At the DFT-r2SCAN level, ZrCo<sub>6</sub>Ge<sub>6</sub> (#191) shows an average volume per atom of 13 A^3/atom. Measurements on it find a volume of 13.32 Å³/atom (diffraction).